rVV10 run on CrCl3 (R-3), on the lattice of CrBr3 finished: ⟨dNN⟩ = 2.415 angstrom, average Cl-site bond length (2 nearest neighbors) = 2.415 angstrom
GFN1-xTB (tight binding) run on WZ InP, +4.5% uniaxial strain along [0001] finished: lowest Γ-point phonon frequency excluding acoustic modes (imaginary reported as negative) = 51.19 cm⁻¹
SevenNet-0 (machine-learned potential) run on orthorhombic CoFeNiRe (#47) (remark: not the ground state) finished: compression modulus = 250 GPa
DFT-PBE run on orthorhombic Ge2PtRu3Si2 (#38) finished: density of states within about 0.2 eV of the Fermi energy = 0.434 states/eV per atom
DFT-PBEsol run on TeSO6 (R-3), at 3 GPa finished: lattice constant a = 4.613 angstrom, c lattice constant = 12.22 angstrom, crystal density = 5.655 g/cm^3, ⟨dNN⟩ = 1.697 angstrom, shortest S–neighbor distance in the first coordination shell = 1.661 angstrom, longest S–X distance (X = first-shell neighbor) = 1.661 angstrom
AM05 run on cubic Ba6FIn2N (#225), -3.6% uniaxial strain along [001] finished: density of states within about 0.2 eV of the Fermi energy = 0.848 states/eV per atom
DFT-PBEsol run on rhombohedral InO3Sc (#148), -1% biaxial strain in the (0001) plane finished: lowest Γ-point phonon frequency excluding acoustic modes (imaginary reported as negative) = 125.4 cm⁻¹, relative permittivity εr (electronic contribution, averaged over directions) = 4.384, directionally averaged long-wavelength refractive index = 2.094, ne − no = -0.152
DFT (LDA) run on orthorhombic AlBi2LiPb (#47) finished: average volume per atom = 30 Å^3/atom
MACE-MPA-0 (machine-learned potential) run on monoclinic ordered Ge2.5Si0.5N4 (#6), +1% uniaxial strain along [010] finished: average volume per atom = 12 Å^3/atom
PBE+U run on orthorhombic F6FeRbRh (#74) finished: maximum atom-resolved spin moment = 3.790 Bohr magnetons
PET-MAD-S 1.6+D3(BJ) (machine-learned potential) run on monoclinic ordered In0.4Ga0.6N (#5) finished: θD from the mean sound velocity = 503.6 K
DFT-PBEsol run on orthorhombic IrO4Ta (#31) finished: formation enthalpy = -1.8 eV per atom
DFT (r2SCAN) run on monoclinic LaLuO6Y2 (#6), -1% uniaxial strain along [010] finished: strain energy = 0.332 meV/atom, σ (uniaxial, tension positive) = -0.796 GPa
WC run on orthorhombic Ca3N3V (#63) finished: average volume per atom = 16 Å^3/atom [experimental value: volume 16.02 Å³/atom (diffraction)]
r²SCAN+rVV10 run on rhombohedral As2O2PbTe2 (#166) finished: lowest Γ-point phonon frequency excluding acoustic modes (imaginary reported as negative) = -170.2 cm⁻¹
DFT-PBE run on Si2N2O (Cmc21), +0.5% biaxial strain in the (001) plane finished: harmonic mean of the directional hole effective masses = 2.196 m_e, strain energy = 0.617 meV/atom, mean in-plane stress σ∥ (positive = tensile) = 1.724 GPa